DFT results

* calcium metatantalate (Imm2): PBEsol atomic volume 13.0 Å³/atom [experiment: CaTa2O6 (Pnma): volume = 12.41 Å³/atom (diffraction)]
* C₄Ge₂HfSi₅ (P3m1): PET-MAD-S 1.6 (machine-learned potential) atomic volume 14.2 Å³/atom
* BiSbSe₂Te (P2₁/m), under 2 GPa: r2SCAN+D3(BJ) atomic volume 28.5 Å³/atom
* C₂CaN₂S₂ (C2/c): r2SCAN atomic volume 17.3 Å³/atom [experiment: volume = 17.37 Å³/atom (diffraction)]
* SrAg4Hg (P-6m2): PET-OMat-S (machine-learned potential) atomic volume 23.4 Å³/atom
* In₂OSc₄ (I4/mmm): r2SCAN+rVV10 atomic volume 20.3 Å³/atom
* LiNaO₄SiSr (I4̄), -3% biaxial strain parallel to (001): CHGNet 0.3.0+D3(BJ) (machine-learned potential) atomic volume 11.8 Å³/atom
* GaSn₃Sr (I4mm): SOGGA11 atomic volume 30.2 Å³/atom
* Hf₂MoN (Immm): PBEsol atomic volume 15.7 Å³/atom
* Ba₆HfO₈ (Fm3̄m): r2SCAN atomic volume 20.7 Å³/atom
* Ag₃SSe₃Ta (R3m), -0.75% biaxial strain parallel to (0001): r2SCAN+D3(BJ)-ATM+SOC atomic volume 28.6 Å³/atom
* famatinite-type AsCu₃Se₄: r2SCAN+D4 atomic volume 21.1 Å³/atom
* AlBN₂ (Cm): r2SCAN+rVV10 atomic volume 8.6 Å³/atom
* MgSb₄Sn₂Zn (I4̄), under 4.5 GPa: HSE06 atomic volume 30.4 Å³/atom
* K₂PdS₂ (Cmc2₁): PET-OMat-S (machine-learned potential) atomic volume 25.6 Å³/atom
* Ba2I3Br (P-4m2): PET-OMat-S+D3(BJ) (machine-learned potential) atomic volume 44.7 Å³/atom
* rock-salt BaO (Fm-3m), +1% biaxial strain in the (001) plane: PBEsol atomic volume 21.2 Å³/atom
* ZrTaGa (P4/nmm): PBEsol atomic volume 18.5 Å³/atom
* CoRbSe₂ (I4̄m2): LDA atomic volume 23.5 Å³/atom
* Mg2LaNbO6 (R3): SevenNet-0 (machine-learned potential) atomic volume 12.5 Å³/atom
* CdPd₃ (Pmm2): r2SCAN atomic volume 15.9 Å³/atom
* AlInO₃ (P6₃/mmc): PBEsol atomic volume 11.9 Å³/atom
* As₂Ba₃O₈ (R3̄m): r2SCAN atomic volume 15.8 Å³/atom [experiment: volume = 15.63 Å³/atom (diffraction)]
* BClSe (Amm2), uniaxial strain ε = +1% along [010]: r2SCAN+D3(BJ) atomic volume 24.6 Å³/atom